First-principles data

When Na$_3$Au (Fm$\bar{3}$m, no. 225) is calculated with PET-OMat-S (machine-learned potential) (remark: without LO-TO splitting), the highest optical phonon frequency at Γ is 158 1/cm.
When TaMo2ReS8 (Pmm2) (-1.5% biaxial strain in the (010) plane) is calculated with PET-OMAD-S+D3(BJ) (machine-learned potential), the atomic volume is 16 Å³ per atom.
We ran PBEsol+D3(BJ) on CsAgO (I4/mmm) (started as I-4m2) (remark: doubtful: it includes the strain energy of another functional's geometry) and found that its formation energy from the elements is -0.8 eV atom⁻¹.
We ran DFT-LDA on IrNiSi$_4$ (R$\bar{3}$m, no. 166) and found that its electronic DOS in a window of about ±0.2 eV centered on the Fermi energy is 0.230 states/eV per atom.
When ordered ZnS$_{0.5}$Se$_{0.5}$ (P3m1, no. 156) is calculated with GGA-PBE, the formation energy from the elements is -0.7 eV atom⁻¹.
When Ca$_2$BiNbO$_6$ (I4/m, no. 87) (at the lattice parameters of Sr$_2$BiNbO$_6$) is calculated with GGA-PBE, the calculated electronic band gap is 2.1 eV.
When titanium(IV) oxide (P4$_2$nm, no. 102) is calculated with GGA-PBE (remark: doubtful), the electron effective mass m* is 1.11 m₀. In experiments on TiO2 (anatase, I41/amd), the electron mass is 1 m_e (single crystal).
We ran PBE+D3(BJ) on LuAgPF (R3m) (at 8 GPa) and found that its a-axis length is 4.032 angstrom, its length of lattice vector c is 12.98 angstrom, its ρ$_{calc}$ is 9.073 g/cm^3, its average nearest-neighbor distance is 2.400 angstrom, its minimum distance from F to its nearest neighbors is 2.380 angstrom and its longest center-to-vertex distance in the F coordination polyhedron is 2.380 angstrom.
When K4PtPdF12 (R-3m) is calculated with SCAN, the electron effective mass m* is 4.06 m₀.
When W$_3$VS$_6$Se$_2$ (Imm2, no. 44) is calculated with rev-vdW-DF2 (remark: doubtful), the electronic DOS in a window of about ±0.4 eV centered on the Fermi energy is 0.260 states/eV per atom.
We ran SevenNet-0 (machine-learned potential) on ordered Sn$_{0.5}$Ge$_{0.5}$ (P6$_3$/mmc, no. 194) and found that its energy relative to the P3m1 phase is 81.04 meV atom⁻¹.
We ran rev-vdW-DF2 on SnReS$_3$Se (P3m1, no. 156) and found that its electronic DOS in a window of about ±0.2 eV centered on the Fermi energy is 0.476 states/eV per atom, its spin polarisation near the Fermi level is 61.56 % and its maximum local spin moment is 0.809 Bohr magnetons.
We ran MACE-MPA-0 (machine-learned potential) on ordered W$_{0.5}$Mo$_{0.5}$GeSi (P4mm, no. 99) and found that its atomic volume is 14 Å³ per atom.
When W6PtCo (Pm-3) is calculated with GGA-PBEsol, the electronic DOS in a window of about ±0.2 eV centered on the Fermi energy is 1.063 states/eV per atom and the spin polarisation near the Fermi level is -15.77 %.
When ordered AlP$_{0.5}$As$_{0.5}$ (P3m1, no. 156) (under biaxial strain of +3% in the (0001) plane) is calculated with PBE+D3(BJ), the minimum optical phonon frequency ω$_{min}$ at the Γ point (imaginary modes negative) is 87.69 1/cm.
When Ti$_2$CO$_2$ (I$\bar{4}$m2, no. 119) (at a pressure of 3 GPa) is calculated with GGA-PBEsol, the atomic volume is 12 Å³ per atom.
We ran r2SCAN+rVV10 on Ba$_2$SbNbO$_6$ (Pmm2, no. 25) (remark: doubtful: it includes the strain energy of another functional's geometry) and found that its formation energy from the elements is -2.7 eV atom⁻¹.
We ran GGA-PBE on Sc$_4$Fe$_4$Ge$_7$ (Fmmm, no. 69) and found that its a-axis length is 5.178 angstrom, its length of lattice vector b is 18.99 angstrom and its length of lattice vector c is 19.02 angstrom.
We ran GGA-PBEsol on ordered MgSn$_{0.25}$Ge$_{0.25}$Si$_{0.5}$N$_2$ (P1, no. 1) ([001] axis strained uniaxially by +2%) and found that its longest center-to-vertex distance in the N coordination polyhedron is 2.124 angstrom and its mean lateral strain ε$_{lat}$ is -0.675 %.
We ran GGA-PBE on tetragonal potassium hexabromostannate(IV) ((001) plane strained biaxially by +2.4%, remaining dimensions unchanged) and found that its E$_{strained}$ − E$_{unstrained}$ is 1.777 meV atom⁻¹ and its mean in-plane stress σ$_∥$ (positive = tensile) is 0.349 GPa.
We ran HSE06@PBE on SiO2 (I41/amd) (+4.5% biaxial strain in the (100) plane) and found that its calculated smallest valence-to-conduction band gap at the same k-point is 7.638 eV. Measurements on unstrained SiO2 (P42/mnm) find an optical gap of 8.75 eV (single crystal, 290 K, optical absorption threshold).
We ran GGA-PBEsol on AgLiH$_2$O$_2$ (Pm, no. 6) (at a pressure of 8 GPa) and found that its electronic DOS in a window of about ±0.2 eV centered on the Fermi energy is 0.043 states/eV per atom.
When 3C-SiC (F-43m) is calculated with PET-OMat-S (machine-learned potential), the energy relative to the P3m1 phase is -453.4 meV atom⁻¹.
We ran GGA-PBE on strontium titanium trioxide (Pm$\bar{3}$m, no. 221) (at the lattice parameters of SrZrO$_3$) (remark: doubtful) and found that its electron effective mass m* is 0.69 m₀. As measured, unstrained SrTiO3 (I4/mcm) has an electron mass of 1.5 m_e (single crystal, quantum oscillations).
When YScInN$_3$ (P3m1, no. 156) is calculated with GGA-PBEsol, the electron effective mass m* is 0.46 m₀.
When a two-dimensional (2D) nanosheet of SnZnTe$_2$ (-1.5% in-plane biaxial strain) is calculated with LAK, the hole effective mass (harmonic mean over directions) is 0.206 m₀, the E$_{strained}$ − E$_{unstrained}$ is 4.389 meV atom⁻¹ and the mean in-plane 2D stress (positive = tensile) is -1.098 N/m.
We ran GGA-PBE on Fe$_3$CoPtNi (P4mm, no. 99) and found that its magnetic moment is 1.9 μB per atom.
We ran MACE-MPA-0+D3(BJ) (machine-learned potential) on ordered W$_{0.25}$Mo$_{0.75}$SSe (Cm, no. 8) ([001] axis strained uniaxially by +3%) and found that its E$_{strained}$ − E$_{unstrained}$ is 7.184 meV atom⁻¹ and its σ (uniaxial, tension positive) is 3.889 GPa.
When Ta2NbSi6 (C222) is calculated with r2SCAN+rVV10, the electronic DOS in a window of about ±0.2 eV centered on the Fermi energy is 0.320 states/eV per atom.
We ran r²SCAN on Zr$_2$Fe$_3$Ge (P6$_3$/mmc, no. 194) ((0001) plane strained biaxially by -3.6%, remaining dimensions unchanged) and found that its electronic DOS in a window of about ±0.4 eV centered on the Fermi energy is 0.438 states/eV per atom, its spin polarisation near the Fermi level is 4.52 % and its maximum local spin moment is 2.072 Bohr magnetons.
When AuPdSn$_2$ (P$\bar{3}$1m, no. 162) (at a pressure of 2 GPa) is calculated with PET-OMat-S (machine-learned potential), the atomic volume is 22 Å³ per atom.
We ran PET-OMat-S (machine-learned potential) on PdInSn$_2$ (P$\bar{3}$m1, no. 164) (under biaxial strain of +2.4% in the (10$\bar{1}$0) plane) and found that its atomic volume is 25 Å³ per atom.